DFT results

Within DFT-r2SCAN, a sheet of PbPTe₃ is found to have an average in-plane Young's modulus Y2D of 14.60 N/m. Within DFT-HSE06, Ge (P4₃2₁2) is found to have a calculated min. direct gap of 1.032 eV. Sn₂CO₂ (I4̄m2) was studied in MACE-MPA-0+D3(BJ) (machine-learned potential), where its formation energy per atom equals -0.60 eV/atom. Cu3Au-type SnPt₃ was studied in DFT-r2SCAN, where its density of electronic states g(E) within roughly 0.2 eV on either side of the Fermi level equals 0.288 states/eV per atom, its average band velocity magnitude at EF equals 3.185 10⁵ m/s, its Voigt–Reuss–Hill shear modulus equals 66.75 GPa, its isotropic Young's modulus in the Voigt–Reuss–Hill (VRH) scheme equals 182.1 GPa, its elastic stiffness c11 equals 298.8 GPa and its elastic stiffness c12 equals 185.8 GPa. Within HSE06@PBE, ZnMgO₂ (R3̄m) (+0.8% equibiaxial strain in (0001)) is found to have a calculated min. direct gap of 4.782 eV. Experiment gives ZnMgO2 (alloy, P63mc) a band gap of 4.5 eV (film). Within DFT-PBEsol, Sn₂NaAs₂ (R3̄m) (+0.5% equibiaxial strain in (0001)) is found to have a calculated bandgap energy of 0.00 eV. In the lab, unstrained Sn2NaAs2 (R-3m) shows a band gap of 0 eV (a metal, no gap). Within Stillinger-Weber (force field), Cd₇SeSTe₅ (Cm) is found to have a volume per atom of 31.6 Å^3/atom. wurtzite SiGe (P63mc) (+3.6% biaxial strain in the (0001) plane) was studied in GFN1-xTB (tight binding), where its minimum optical phonon frequency ω_min at the Γ point (imaginary modes negative) equals 64.59 1/cm. Within r²SCAN+D3(BJ), Mo₂W (C2/m) (+3.6% shear deformation between [010] and [001]) is found to have a density of electronic states g(E) within roughly 0.2 eV on either side of the Fermi level of 0.496 states/eV per atom. Within TPSS, antiperovskite Cr3GaN (Pm-3m) (-1.5% uniaxial strain along [111]) is found to have a density of electronic states g(E) within roughly 0.2 eV on either side of the Fermi level of 1.003 states/eV per atom. Within DFT (LDA), W2SSeTe2 (P3m1) (+3% biaxial strain in the (0001) plane) is found to have a volume per atom of 22.0 Å^3/atom. MoHfO₅ (Pmn2₁) (uniaxial strain ∥ [010]: +2.4%) was studied in DFT-r2SCAN, where its calculated bandgap energy equals 0.89 eV. Within DFT-PBE, AgCuAl (Imm2) is found to have a longest Cu bond length in the first coordination shell of 3.199 Å. zeta phase Zn₁₃Fe was studied in PET-OMat-S (machine-learned potential), where its volume per atom equals 14.7 Å^3/atom. In the lab, it shows a volume of 14.66 Å³/atom (293 K, diffraction). hexagonal MoP was studied in DFT (LDA) (remark: doubtful: it includes the strain energy of another functional's geometry), where its formation energy per atom equals -0.78 eV/atom. BiAlSc₂O₆ (R3) (-1% equibiaxial strain in (0001)) was studied in PET-MAD-S 1.6 (machine-learned potential), where its volume per atom equals 11.4 Å^3/atom.